beta-Ga2O3 (C2/m) was studied in HSE06 hybrid DFT, where its calculated E_g^dir equals 4.20 eV. In the lab, Ga2O3 (C2/m) shows a smallest direct gap of 4.9 eV (β, ARPES). Within HSE06 hybrid DFT, Sc2Ti2O7 (Fd-3m) is found to have a calculated E_g^dir of 4.00 eV. Within HSE06 hybrid DFT, NH4CaCl3 (Pmc21, #26) is found to have a calculated E_g^dir of 6.44 eV. As4Se4 (P21/c, #14) was studied in HSE06 hybrid DFT, where its calculated E_g^dir equals 2.40 eV. Pr2PbSi2Se8 (Cc, #9) was studied in HSE06 hybrid DFT (remark: 4f levels left out), where its calculated E_g^dir equals 2.68 eV and its calculated electronic band gap E_g with SOC included equals 2.27 eV. Ir2Sr3O7 (P2/c, #13) was studied in HSE06 hybrid DFT, where its calculated E_g^dir equals 1.34 eV. In experiments on Ir2Sr3O7 (I4/mmm), the smallest direct gap is 0.3 eV (single crystal, 10 K, optical conductivity from ab-plane reflectivity). Within HSE06 hybrid DFT, NaCa2IO6 (P21/c) is found to have a calculated E_g^dir of 5.11 eV. Sr5B3O9Br (C2221, #20) was studied in HSE06 hybrid DFT, where its calculated E_g^dir equals 5.74 eV. Al2Te2Se (Imm2, #44) was studied in r2SCAN meta-GGA, where its calculated E_g^dir equals 2.37 eV. Within HSE06 hybrid DFT, HgMgCa2S4 (I-42m, #121) is found to have a calculated E_g^dir of 3.06 eV and a calculated electronic band gap E_g with SOC included of 2.95 eV. Within HSE06 hybrid DFT, Li2CN2 (I4/mmm, #139) is found to have a calculated E_g^dir of 4.88 eV. Zn3Sr2As2O2 (I4/mmm, #139) was studied in HSE06 hybrid DFT, where its calculated E_g^dir equals 1.55 eV.